| Crystal | Space group | Theory | Formation energy [eV per atom] | observed |
|---|---|---|---|---|
| hexagonal strontium monoxide (SrO) | P6_3/mmc | r2SCAN+rVV10 | -3.00 | SrO (Fm-3m): formation enthalpy = -592 kJ/mol (298 K, Kubaschewski thermochemical tables) |
| KCuS2 | C2/c | DFT-r2SCAN | -0.59 | - |
| hexagonal lutetium nickel arsenide (LuNiAs) | P-62m | DFT-r2SCAN | -0.99 | - |
| ScCo3B2 | P6/mmm | DFT-r2SCAN | -0.46 | - |
| GeIBr | Pnma | r2SCAN+rVV10 | -0.41 | - |
| K2SrBe2F8 | R-3m | r2SCAN+rVV10 | -3.64 | - |
| tetragonal lutetium thorium phosphide (LuThP2) | P4/mmm | DFT-r2SCAN | -1.72 | - |
| monoclinic titanium nickel phosphide (Ti3Ni4P4) | Pm | DFT-r2SCAN | -1.02 | - |